r2SCAN+D3(BJ)-ATM run on hexaiodobenzene (periodobenzene), -0.75% biaxial strain in the (001) plane finished: volume = 25.4 Å³ per atom [expt.: unstrained C6I6 (P21/c): volume 25.07 Å³/atom (100 K, diffraction)]
revTPSS run on Ga2BN3 in Imm2, at 10 GPa finished: volume = 9.0 Å³ per atom
MACE-MPA-0 (machine-learned potential) run on body-centered cubic metallic silver, +3.6% uniaxial strain along [001] finished: volume = 18.2 Å³ per atom [expt.: unstrained Ag (Fm-3m): volume 17.06 Å³/atom (diffraction)]
r2SCAN+rVV10 run on ordered PbSe0.5Te0.5 in Pmn21 finished: volume = 32.0 Å³ per atom
PBEsol run on Nb2ZrGeO8 in I-42m finished: volume = 10.4 Å³ per atom
PET-MAD-S 1.6 (machine-learned potential) run on SrCuO2 in Cmcm, at 20 GPa finished: volume = 12.1 Å³ per atom
BEEF-vdW run on IrAsO4 in C2/c finished: volume = 12.4 Å³ per atom
rev-vdW-DF2 run on HfPt2Se3Te3 in P31m finished: volume = 26.5 Å³ per atom
r2SCAN+rVV10 run on PtMo2Se2Te4 in P-6m2, +1% biaxial strain in the (0001) plane finished: volume = 25.7 Å³ per atom
r2SCAN+rVV10 run on TlCuSe in P4/nmm finished: volume = 22.4 Å³ per atom
N12 run on Sc3Sn2N4 in R-3m finished: volume = 15.7 Å³ per atom
r2SCAN+rVV10 run on Sn3HfSSe7 in Cm, +1% uniaxial strain along [010] finished: volume = 26.0 Å³ per atom